Task: estimate the PBEsol0 result for a neutral tellurium-site vacancy in ZnBeSeTe (Pmm2) (32-atom cell).
Answer: calculated widest gap near the Fermi level 2.966 eV and calculated gap between filled and empty levels 2.966 eV

Task: estimate the r2SCAN result for a nitrogen-on-carbon substitution in V2TiC2 (Immm) (12.5% N).
Answer: lattice constant a 2.989 Å, lattice constant b 3.996 Å, lattice constant c 9.197 Å, mean distance from the doped site to its 6 nearest neighbours 2.039 Å and change in volume per atom -0.623 %

Q: What does AM05 give for a gallium-on-aluminum substitution (3-fold site) in Al3Rh (P63/mmc) (1 in 24) (remark: doubtful: it includes the strain energy of another functional's geometry)?
A: The substitution energy is 0.27 eV.

Task: estimate the rMS-RPBEl result for TiSn2S4TeSe (Cm) (remark: doubtful: it includes the strain energy of another functional's geometry).
Answer: energy of mixing from Sn2TiS4Se2 and Sn2TiS4Te2 in the C2/m structure -7.671 meV/atom

Q: What does r2SCAN+SOC give for IrRuMo3W3 (R3)?
A: The density of states within about 0.4 eV of the Fermi level is 0.953 states/eV per atom.

Q: What does HSE06 give for a neutral P vacancy in Ba2Ca2PBiO (I4mm) (35-atom cell)?
A: The calculated widest gap near the Fermi level is 0.294 eV and the calculated gap between filled and empty levels is 0.000 eV.

Q: What does PBEsol give for RuPrGe (P4/nmm)?
A: The energy of formation is -0.65 eV per atom.

Q: What does r2SCAN give for the (001) surface of RbHgSbSe3 (P21/c) (4.2 Å film)?
A: The ionization potential is 4.83 eV.

Q: What does r2SCAN give for GaSrSi (I41md)?
A: The lattice constant a is 4.393 Å and the lattice constant c is 14.67 Å.

As measured, undoped BaMgF4 (Cmc21) has an optical gap of 9.5 eV (absorption onset from transmission and excitation spectra).
Task: estimate the HSE06 result for Zn substituting for Mg in BaMgF4 (Cmc21) (1 in 4).
Answer: calculated widest gap near the Fermi level 8.374 eV and calculated gap between filled and empty levels 8.374 eV

Q: What does HSE06 give for CdAg2SiSeTe3 (Cm)?
A: The calculated smallest direct gap is 1.093 eV.

Q: What does HSE06 give for a silver-on-ruthenium substitution (site 2 of 3) in Al7Rh2Ru5 (P2/m) (1 in 10)?
A: The substitution energy is 0.56 eV.